DFT results

With r2SCAN+U, we obtain for rhombohedral Cr₂O₃ in #167 a theoretical Eg (direct) of 3.10 eV. Experiment gives Cr2O3 (corundum, R-3c) a smallest direct gap of 3.2 eV (film, 300 K, UV-Vis-IR absorption).